| compound | symmetry | theory | volume per atom [Å³/atom] | expt. |
|---|---|---|---|---|
| HgRbF₄ | I4₁/amd, No. 141 | DFT-r2SCAN | 18.2 | - |
| AuNa₃O₂ | Ibam, No. 72 | HSE06+D3 | 13.7 | AuNa3O2 (P42/mnm): volume = 17.97 Å³/atom (diffraction) |